Computed values

crystal & space group & case & functional & lattice constant c [Å] & density [g/cm³] & mean distance to the nearest neighbour [Å] & shortest distance from Se to its first shell of neighbours [Å] & longest distance from Se to its first shell of neighbours [Å] & mean transverse strain [%] & expt. \\
\hline
barium triselenide (BaSe3) & P-42_1m & ε_[100] = +1.2%, uniaxial & r2SCAN & 4.275 & 5.342 & 2.629 & 2.382 & 2.382 & -0.406 & unstrained BaSe3 (BaS3 type, P-421m): density 5.52 g/cm³ (X-ray powder diffraction); unstrained BaSe3 (P-421m): a = 7.28, c = 4.25 Å (diffraction) \\